Calculated properties

Calculations on monoclinic SnS3 (No. 11) with r2SCAN+rVV10 yield a volume of 25 Å³/atom.
With r2SCAN, we obtain for Li2BaSiO4 (P63cm) a volume of 13 Å³/atom. In experiments on it, the volume is 12.55 Å³/atom (298 K, diffraction).
With r2SCAN+rVV10, we obtain for orthorhombic YSbS3 (No. 62) (NM calculation) a volume of 22 Å³/atom.
Calculations on tetragonal LaCo14B2 (No. 139) with r2SCAN yield a volume of 11 Å³/atom.